Calculated properties

compound & space group & case & functional & remark & result & lab value \\
\hline
trigonal PbSiC$_{2}$ & P3m1, no. 156 & -1.5% biaxial strain in the (10-10) plane & DFT (LDA) & - & mean atomic volume 13 Å³/atom & - \\
tetragonal PbCaV$_{2}$O$_{6}$ & P4/mmm, no. 123 & - & SevenNet-0 (machine-learned potential) & - & bulk modulus 151 GPa & - \\
rhombohedral SrCaF$_{4}$ & R$\bar{3}$m, no. 166 & - & GW (G₀W₀@PBEsol) & - & computed electronic band gap 10.3 eV & - \\
Pt8Bi2Te & P4/mmm & - & SevenNet-0 (machine-learned potential) & - & C11 168.1 GPa; C12 142.1 GPa; C13 129.5 GPa; C33 173.8 GPa; C44 -0.66 GPa & - \\
trigonal CaH$_{2}$O$_{2}$ & P$\bar{3}$m1, no. 164 & - & rev-vdW-DF2 & - & mean atomic volume 11 Å³/atom & volume 10.96 Å³/atom (298 K, diffraction) \\
monoclinic BT2 & C2, no. 5 & -1.2% biaxial strain in the (100) plane & PET-OMat-S+D3(BJ) (machine-learned potential) & - & mean atomic volume 13 Å³/atom & unstrained BaTi2O5 (C2): volume 12.70 Å³/atom (293 K, diffraction) \\
orthorhombic InGaP$_{2}$ & Pmc2$_{1}$, no. 26 & Pm order with 67% unlike pairs & GFN1-xTB (tight binding) & - & mean atomic volume 24 Å³/atom & - \\
Mg3SeTe2 & P3m1 & - & PET-MAD-S 1.6 (machine-learned potential) & without LO-TO splitting & top zone-centre optical mode 312 cm⁻¹ & - \\
trigonal Mg$_{5}$HgS$_{6}$ & P3m1, no. 156 & - & GLLB-SC & - & directionally averaged hole effective mass (harmonic mean) 0.605 m0 & - \\
Ga2HgSn & Cm & on the lattice of HgPb2Sn & DFT-PBEsol & - & mean nearest-neighbour distance 2.899 Å; avg. NN distance at the Ga site (12 neighbors) 3.183 Å & - \\
Ge3Sn & P-4m2 & - & vdW-DF & - & bulk modulus 42 GPa & - \\
PdAu3Sn & P3m1 & -0.75% biaxial strain in the (0001) plane & revTPSS & - & electronic density of states near the Fermi level (within about 0.2 eV) 0.429 states/eV per atom & - \\